Computed values

Calculations on Hf4NbMoC6 [Amm2] with PET-MAD-S 1.6 (machine-learned potential) yield a formation energy of -0.71 eV atom⁻¹.
Calculations on the (110) surface of Ti4MoCo3 [P4/mmm] (6.4 Å film) with hybrid DFT (HSE06) yield a DOS within ~0.2 eV of EF of 0.609 states/eV per atom.
With HSE06+D3(BJ), we obtain for GaS [Cmcm, orthorhombic] a calculated energy band gap of 2.31 eV. When GaS (phase not stated) is measured, the band gap is 2.5 eV (indirect, bulk).
With DFT (r2SCAN), we obtain for Y3Se2S2(001) surface [C2/m, monoclinic] (20.4 Å film) a work function of 3.76 eV.
Calculations on Sn substituting for Ga in Na3GaI4 [I4/mmm, tetragonal] (1 in 4) with r²SCAN+rVV10 yield a calculated ε(lowest unoccupied) − ε(highest occupied) of 0.000 eV.
With DFT-PBEsol, we obtain for PbGeTeO6 [P312] a Debye characteristic temperature from elastic data of 379.7 K.
With DFT (r2SCAN), we obtain for neutral antisite Sc on the Ru sublattice in Sc2Ru3Co [R-3m, rhombohedral] (24-atom cell) an average nearest-neighbor outward relaxation at the defect site of 0.030 angstrom and a largest displacement of a host atom of 0.096 angstrom.
Calculations on Ir substituting for Ru in Ru2FeAl [R-3m] (1 in 16) with DFT-PBEsol yield a cell parameter a of 4.175 angstrom, a c-axis length of 10.23 angstrom, a doped-site bond distance d_avg, averaged over the 8 nearest neighbours of 2.571 angstrom and a relative change in volume per atom of 0.222 %.
With DFT (r2SCAN), we obtain for Ba4Co3NiGa8 [Cm, monoclinic] a DOS within ~0.4 eV of EF of 0.697 states/eV per atom and a mixing energy relative to BaNiGa2 and BaCoGa2 in the Cmcm structure of -0.385 meV atom⁻¹.
Calculations on IrCo2Ga(110) surface [F-43m, cubic] (6.2 Å film) with HSE12s yield a DOS within ~0.2 eV of EF of 0.256 states/eV per atom, a spin polarization around the Fermi energy of 11.31 % and a maximum spin magnetic moment on a single atom of 2.572 μ_B.
Calculations on ordered InGaSe2.5Te0.5 [Cm, monoclinic] with HSE06+D3(BJ) yield a calculated direct band gap of 0.924 eV.
Calculations on Zr4ZnGa(101) surface [P4/mcc, tetragonal] (8.2 Å film) with MS-PBEl (remark: doubtful: it includes the strain energy of another functional's geometry) yield a γ_surf of 1.68 J m⁻².
Calculations on ordered Al0.25In0.125Ga0.625As0.875Sb0.125 [Pm, monoclinic] with MACE-MPA-0+D3(BJ) (machine-learned potential) yield an isotropic aggregate VP of 4.625 km s⁻¹, a polycrystalline transverse sound velocity of 2.425 km s⁻¹ and a Debye characteristic temperature from elastic data of 279.2 K.
Calculations on Lu substituting for U in UAu2Al2 [Cmme] (1 in 6) with PET-OMat-S (machine-learned potential) (remark: not the ground state; doubtful) yield an energy of substitution of -1.52 eV.
With hybrid DFT (HSE06), we obtain for Cu3Ge(311) surface [Pm-3m, cubic] (11.0 Å film) a calculated energy band gap of 0.00 eV.
With hybrid DFT (HSE06), we obtain for V5Mo2(100) surface [C2/m, monoclinic] (13.4 Å film) a DOS within ~0.2 eV of EF of 0.725 states/eV per atom.
Calculations on the (110) surface of Ti3NbFe2 [P4/mmm] (8.3 Å film) with DFT (LDA) (remark: doubtful: it includes the strain energy of another functional's geometry) yield a γ_surf of 2.63 J m⁻².
With DFT-PBEsol, we obtain for Sn substituting for In (next to 12 Cu, 3 Hf and 1 In) in HfCu8In3 [Cm, monoclinic] (1 in 9) an energy of substitution of 0.23 eV.
Calculations on ZrTaSi(100) surface [P4/nmm, tetragonal] (7.6 Å film) with DFT (r2SCAN) yield a work function of 4.02 eV.
Calculations on Hf5ZrB3N2 [P1] with DFT-PBEsol yield a volume of 13.9 Å³ per atom.
With DFT-PBEsol, we obtain for Mo substituting for Fe in Sc3FeC3 [Cmcm, orthorhombic] (1 in 4) an energy of substitution of 0.38 eV.
With TASK, we obtain for CuSnSb(110) surface [F-43m, cubic] (11.4 Å film) a work function of 4.11 eV.
Calculations on Au substituting for vanadium (12-fold site) in V3B2 [P4/mbm, tetragonal] (1 in 18) with DFT (LDA) yield a DOS within ~0.4 eV of EF of 0.445 states/eV per atom.
With optPBE-vdW, we obtain for Br substituting for O (site 1 of 3) in a sheet of AsO2 (1 in 16) (remark: doubtful) an IP of 6.63 eV.
Calculations on VAu8 [I4/mmm, tetragonal] with MACE-MPA-0 (machine-learned potential) (remark: not the ground state) yield a Hill-averaged shear modulus GH of 25.41 GPa, an aggregate Young's modulus Y (VRH) of 71.59 GPa, a C11 of 159.2 GPa, a C12 of 109.0 GPa, a C13 of 122.3 GPa and a C33 of 149.9 GPa.
Calculations on Ni4AgS8(001) surface [F-43m, cubic] (4.8 Å film) with DFT (r2SCAN) yield a work function of 5.81 eV.
Calculations on a neutral Y interstitial in YPd5Te [P4/mmm] (28-atom cell) with DFT (r2SCAN) yield a DOS within ~0.4 eV of EF of 0.339 states/eV per atom.
Calculations on EuOBr(100) surface [P4/nmm, tetragonal] (9.9 Å film) with DFT-PBEsol yield a net magnetization of 2.00 μ_B/atom.
With DFT (r2SCAN), we obtain for MnFe5Co2 [I4/mmm] a cell parameter a of 5.760 angstrom and a c-axis length of 5.648 angstrom.
Calculations on BaMoO4 [P21/m] with PET-MAD-S 1.6 (machine-learned potential) yield a volume of 17.2 Å³ per atom. In experiments on BaMoO4 (I41/a), the volume is 16.67 Å³/atom (298 K, diffraction).
Calculations on the (11-20) surface of Ag5Al3 [R3m] (4.4 Å film) with hybrid DFT (HSE06) (remark: doubtful: the cells may differ in a second way, such as a distortion that only some of them made, so their differences needn't come from the stated change) yield a work function of 4.33 eV.
Calculations on S substituting for O (5-fold site) in LaFeO3 [Pnma] (1 in 24) with HSEsol yield a maximum spin magnetic moment on a single atom of 4.096 μ_B.